- Mn<sub>3</sub>GdB<sub>2</sub> (P6/mmm): DFT-r2SCAN crystal density 7.62 g/cm^3, atomization energy per atom 4.65 eV per atom, N(E<sub>F</sub>) 0.73 per eV per atom
- AlCuSeS (Pnma): DFT-PBE magnetization M 0.00 μB per atom
- AuRbS (P-6m2): r2SCAN+rVV10 enthalpy of formation -0.71 eV per atom
- CrNa<sub>2</sub>F<sub>4</sub> (P2<sub>1</sub>/c): DFT-PBE atomic volume 13.6 Å³ per atom; vs measured: volume = 12.92 Å³/atom (diffraction)
- Sn<sub>2</sub>HfO<sub>6</sub> (P4<sub>2</sub>/mnm): DFT-HSE06 theoretical direct gap E<sub>g</sub>^dir 4.15 eV
- BaZnS2 (P3m1): DD-r2SCANH with spin-orbit coupling theoretical band gap 3.01 eV
- MnCoRb<sub>2</sub>O<sub>4</sub> (I-4): DFT-r2SCAN magnetization M 0.00 μB per atom
- GaMn<sub>6</sub>LuSi<sub>5</sub> (P4mm): DFT-r2SCAN enthalpy of formation -0.35 eV per atom
- Al<sub>2</sub>GaV<sub>5</sub> (Pmm2): DFT-PBE magnetization M 0.00 μB per atom
- NiNa<sub>2</sub>RbO<sub>2</sub> (I4/mmm): DFT-r2SCAN atomic volume 16.8 Å³ per atom
- Sc<sub>2</sub>Y<sub>4</sub>O<sub>9</sub> (C2/m): DFT-PBE enthalpy of formation -3.53 eV per atom
- Cr2Fe4Ge (R-3m): DFT-r2SCAN theoretical band gap 0.00 eV
- Hg2ZnSe2Cl2 (I212121): DFT-PBE magnetization M 0.00 μB per atom
- FeCuRbF<sub>7</sub> (Cm): r2SCAN+U enthalpy of formation -2.38 eV per atom
- Y2ScB5 (Cmcm): DFT-PBE crystal density 4.62 g/cm^3, atomization energy per atom 6.02 eV per atom, N(E<sub>F</sub>) 0.34 per eV per atom
- LiGdRh4B4 (F222): DFT-r2SCAN enthalpy of formation -0.60 eV per atom
- Pd<sub>3</sub>LaO<sub>4</sub> (Pm-3n): DFT-PBE magnetization M 0.00 μB per atom
- AuLiCl<sub>2</sub> (P4<sub>2</sub>/mcm): DD-r2SCANH with spin-orbit coupling theoretical band gap 4.91 eV
- ScSi(SH)S3 (Cm): r2SCAN+rVV10 theoretical band gap 1.87 eV
- Cr<sub>5</sub>FeS<sub>8</sub> (P2/m): DFT-r2SCAN crystal density 4.01 g/cm^3, E<sub>hull</sub> (compound itself excluded from the hull) 17 meV per atom, atomization energy per atom 4.23 eV per atom, N(E<sub>F</sub>) 0.24 per eV per atom
- KSb<sub>2</sub>Cl<sub>7</sub> (Ima2): DFT-HSE06 theoretical direct gap E<sub>g</sub>^dir 4.30 eV
- CrRbF<sub>4</sub> (P4/mbm): DFT-r2SCAN magnetization M 0.00 μB per atom
- CsClO<sub>4</sub>·H<sub>2</sub>O (P2<sub>1</sub>): r2SCAN+rVV10 magnetization M 0.00 μB per atom
- scheelite-type calcium molybdate (I4<sub>1</sub>/a): DFT-HSE06 atomic volume 13.1 Å³ per atom; vs measured: volume = 12.99 Å³/atom (298 K, diffraction)
- Pt<sub>2</sub>C<sub>2</sub>O<sub>2</sub>Cl<sub>3</sub> (Cm): r2SCAN+D4 theoretical direct gap E<sub>g</sub>^dir 1.72 eV
- IrAgF<sub>8</sub> (P4/nmm): DFT-PBE highest magnetic moment on any atom 1.14 Bohr magnetons, magnetization 0.00 T, modulus of the electron spin polarization P(E<sub>F</sub>) 0.0 %, energetic preference for ferromagnetism over the lowest-lying alternative ordering -3 meV per magnetic atom
- Mo<sub>2</sub>V<sub>3</sub>B<sub>6</sub> (Cmmm): DFT-r2SCAN magnetization M 0.00 μB per atom
- LaCaH<sub>5</sub> (R3m): the Bethe-Salpeter equation (on r2SCAN's bands) Bethe-Salpeter binding energy E<sub>b</sub> of the first singlet exciton 0.185 eV, first bright exciton energy above S<sub>1</sub> 0.000 meV
- silver antimonate (AgSbO<sub>3</sub>) (Fd-3m): DFT-PBE enthalpy of formation -0.94 eV per atom
- WSi<sub>2</sub>N<sub>4</sub> (P6<sub>3</sub>/mmc): DFT-r2SCAN magnetization M 0.00 μB per atom
- Ba<sub>2</sub>LiNaF<sub>6</sub> (Fm-3m): DFT-PBEsol magnetization M 0.00 μB per atom
- UCu<sub>2</sub>O<sub>4</sub> (C2/m): r2SCAN+rVV10 atomic volume 12.2 Å³ per atom